With PBEsol, we obtain for BaSrCu3O5 (Amm2) a volume per atom of 13.8 Å³/atom.

With PBEsol, we obtain for AuSnBi (F-43m) a volume per atom of 26.5 Å³/atom.

With PBEsol, we obtain for Rh2ZnIn (P4/mmm) (biaxial ε∥ = -2%, (110) plane) a volume per atom of 14.3 Å³/atom.

Calculations on CdAs2 (I4_122) (uniaxial strain ∥ [001]: -0.8%) with HSE06 yield a volume per atom of 25.4 Å³/atom.

Calculations on ScSbSe3 (P21/m) (-2% uniaxial strain along [100]) with HSE06+D3(BJ) yield a volume per atom of 24.6 Å³/atom.

With MACE-MPA-0 (machine-learned potential), we obtain for TiAu4Al (Cmmm) a volume per atom of 16.9 Å³/atom.

Calculations on SnGe2Pb2 (Cm) with HISS yield a volume per atom of 31.4 Å³/atom.

Calculations on InBSb2 (P-4m2) (uniaxial strain ∥ [001]: -1.6%) with PBEsol yield a volume per atom of 25.2 Å³/atom.

Calculations on GaB2N2P (P3m1) with rVV10 yield a volume per atom of 11.1 Å³/atom.

Calculations on BiSeO (I4/mmm) with r2SCAN yield a volume per atom of 20.7 Å³/atom.

With r2SCAN, we obtain for chalcopyrite AgInTe2 a volume per atom of 34.1 Å³/atom. In the lab, AgInTe2 (I-42d) shows a volume of 33.02 Å³/atom (diffraction).

With SevenNet-l3i5 (machine-learned potential), we obtain for ordered Cd0.5Zn0.5SiSb1.5P0.5 (P1) a volume per atom of 26.8 Å³/atom.